AlLa₂Y (space group I-4m2, tetragonal) was studied in r²SCAN (remark: doubtful: the average over energy may be far from the value at the Fermi level itself, and can even change the other way), where its density of states within about 0.2 eV of the Fermi energy equals 1.305 states/eV per atom.
Y4TeSe3F4 (space group Cm) was studied in GGA-PBEsol, where its formation energy equals -2.8 eV per atom.
SnGe₅ (space group P3m1, trigonal) (at 6 GPa) was studied in DFT-LDA, where its atomic volume equals 22 Å3/atom.
CoNiCuSn₂ (space group P3m1, trigonal) (biaxially strained by +2% in the (11-20) plane, cell otherwise fixed) was studied in r²SCAN (remark: without LO-TO splitting), where its top zone-centre optical mode equals 253 cm⁻¹.
Within SOGGA, In₂Al₂PBi₃ (space group P3m1, trigonal) is found to have a formation energy of 0.1 eV per atom.
InGa₂P₂As (space group Cm, monoclinic) was studied in r²SCAN, where its atomic volume equals 23 Å3/atom.
TiNbZn (space group Imm2, orthorhombic) was studied in GGA-PBEsol, where its atomic volume equals 16 Å3/atom.
V2Cu3Pd3 (space group C222) was studied in r²SCAN (remark: not the ground state), where its density equals 9.443 g cm⁻³, its avg. NN distance rNN equals 2.642 Å, its a-axis lattice constant equals 5.355 Å, its unit-cell parameter b equals 7.499 Å, its lattice parameter c equals 5.359 Å and its Pd–neighbour distance averaged over the 12 closest atoms equals 2.671 Å.
Within DFT-LDA, In₅AlSb₆ (space group P-4m2, tetragonal) is found to have a formation energy of -0.1 eV per atom.
Within r²SCAN, Ag₂CuTaTe₄ (space group P-42m, tetragonal) is found to have a wavenumber of the lowest-lying optical phonon at the Brillouin zone centre (negative if imaginary) of 39.38 cm⁻¹, an average κL at 300 K of 2.748 W/mK, a phonon thermal conductivity perpendicular to the c-axis at 300 K of 2.465 W/mK, a c-axis lattice thermal conductivity at 300 K of 3.312 W/mK and a direction-averaged lattice contribution to the thermal conductivity at 300 K with every element isotopically pure of 2.761 W/mK.
HfTi₃C₂N₂ (space group Pmmm, orthorhombic) was studied in HSE, where its density of states within about 0.2 eV of the Fermi energy equals 0.212 states/eV per atom.
WRuCoNi (space group Pmmm, orthorhombic) (biaxially strained by +3% in the (001) plane, cell otherwise fixed) was studied in r²SCAN, where its net magnetization equals 0.3 μ_B/atom.
BaSiP₂O₈ (space group C2/m, monoclinic) (at 1.5 GPa) was studied in DD-r2SCANH, where its computed band-gap energy equals 9.6 eV.
CdCN₂ (cadmium cyanamide) (space group I-42d, tetragonal) (in the ZnCN₂ lattice) was studied in HSE (remark: doubtful: a control may not isolate what it is meant to, or may not be quite as described), where its computed band-gap energy equals 3.7 eV.
HfZr₂Se₃Te₃ (space group P3m1, trigonal) (at 4.5 GPa) was studied in rVV10, where its wavenumber of the lowest-lying optical phonon at the Brillouin zone centre (negative if imaginary) equals 29.83 cm⁻¹.
Within HSE06+D3(BJ), YHCl2 (space group P63/mmc) is found to have an atomic volume of 19 Å3/atom.
Ca₃FeCu₂O₆ (space group C2/m, monoclinic) was studied in LDA+SOC, where its density of states within about 0.4 eV of the Fermi energy equals 0.314 states/eV per atom, its maximum site-projected spin moment equals 2.570 μ_B and its largest orbital moment magnitude on any atom equals 0.072 μ_B.
HfIr₂Ga (space group I4/mmm, tetragonal) (biaxially strained by -2.4% in the (001) plane) was studied in GGA-PBEsol, where its atomic volume equals 15 Å3/atom.
Within GGA-PBEsol, TaNbCo3Cu (space group R3m) (remark: without LO-TO splitting) is found to have a top zone-centre optical mode of 393 cm⁻¹.
When LaSF (P4/nmm) is measured, the band gap is 2.71 eV (powder, diffuse reflectance). LaSF (lanthanum fluorosulfide) (space group R-3m, rhombohedral) was studied in GW (G0W0 from r2SCAN), where its computed band-gap energy equals 4.2 eV.
L12 Fe3Ga (space group Pm-3m) was studied in HSE (remark: without LO-TO splitting), where its top zone-centre optical mode equals 288 cm⁻¹.
Within MS-B86bl, ZrPd₂P₂ (space group P-3m1, trigonal) is found to have an atomic volume of 16 Å3/atom.
RbIn₂BiI₆ (space group R3, rhombohedral) was studied in optB86b-vdW (remark: doubtful: it includes the strain energy of another functional's geometry), where its formation energy equals -0.9 eV per atom.
Within DFT-LDA, AgCd₂GaSe₄ (space group I-42m, tetragonal) is found to have a wavenumber of the lowest-lying optical phonon at the Brillouin zone centre (negative if imaginary) of 24.87 cm⁻¹.